formula; symmetry; system; experiment; theory; result
NbW5Mo2; P4/mmm; -; -; MS-B86bl; density of states within about 0.4 eV of the Fermi level 0.447 states/eV per atom
tetragonal Na2Fe2OSe2; I4/mmm, tetragonal; uudd state; Na2Fe2OSe2 (I4/mmm): ordered moment 3 μB (powder, for Fe, 57Fe Mössbauer hyperfine field extrapolated to 0 K); BLYP; "density of states within about 0.4 eV of the Fermi level 0.477 states/eV per atom; largest spin moment on one atom 3.449 μB; energy relative to the parallel start -4.199 meV per Fe atom"
hexagonal BaSrRu2O6; P63/mmc, hexagonal; at a pressure of 2 GPa; -; PBEsol; density of states within about 0.4 eV of the Fermi level 0.590 states/eV per atom
KAuBa2Sb2; P-6m2; -; -; mTASK; density of states within about 0.4 eV of the Fermi level 0.425 states/eV per atom
tetragonal Fe5Ge7; I4mm, tetragonal; -; -; LDA; "density of states within about 0.4 eV of the Fermi level 0.774 states/eV per atom; spin polarisation near the Fermi level -38.45 %; largest spin moment on one atom 1.398 μB"
Sc3YN2; P63/mmc; at 6 GPa; -; MVS; density of states within about 0.4 eV of the Fermi level 0.663 states/eV per atom
monoclinic Ge2Si7C3; Cm, monoclinic; -; -; PBEsol; density of states within about 0.4 eV of the Fermi level 0.140 states/eV per atom
monoclinic MgVF6; C2/m, monoclinic; C2/m-type order, 100% pairs of dissimilar atoms; -; PBEsol; "density of states within about 0.4 eV of the Fermi level 0.509 states/eV per atom; spin polarisation near the Fermi level 99.80 %; largest spin moment on one atom 0.833 μB"
triclinic C4N5S3; P-1, triclinic; at a pressure of 1 GPa; -; r2SCAN; density of states within about 0.4 eV of the Fermi level 0.171 states/eV per atom
orthorhombic SrFeN2; Cmce, orthorhombic; under biaxial strain of +1.5% in the (100) plane; -; r2SCAN; "density of states within about 0.4 eV of the Fermi level 0.601 states/eV per atom; energy relative to the unstrained cell 3.841 meV/atom; mean in-plane stress, positive in tension 3.067 GPa"
tetragonal Eu2Rh2Al8SiGe3; I4mm, tetragonal; -; -; r2SCAN; "density of states within about 0.4 eV of the Fermi level 0.485 states/eV per atom; spin polarisation near the Fermi level 57.50 %; largest spin moment on one atom 6.480 μB"
Ta3V7FeAl; P3m1; -; -; r2SCAN; density of states within about 0.4 eV of the Fermi level 0.948 states/eV per atom
triclinic C10H8Cl2AgI2N2; P-1, triclinic; under biaxial strain of -1.2% in the (001) plane; -; r2SCAN+D3(BJ)-ATM; "density of states within about 0.4 eV of the Fermi level 0.110 states/eV per atom; energy relative to the unstrained cell 0.296 meV/atom; mean in-plane stress, positive in tension -0.295 GPa"
tetragonal Ir2Ni2Cu2AlGa5; I4mm, tetragonal; at a pressure of 16 GPa; -; r2SCAN; density of states within about 0.4 eV of the Fermi level 0.249 states/eV per atom
monoclinic La4CuO7; C2/m, monoclinic; at a pressure of 5 GPa; -; PBEsol; density of states within about 0.4 eV of the Fermi level 0.060 states/eV per atom
orthorhombic CrRhNi2; F222, orthorhombic; (001) in-plane biaxial strain of +2.4%, no out-of-plane cell relaxation; -; LAK; "density of states within about 0.4 eV of the Fermi level 0.987 states/eV per atom; spin polarisation near the Fermi level -29.68 %; largest spin moment on one atom 3.187 μB"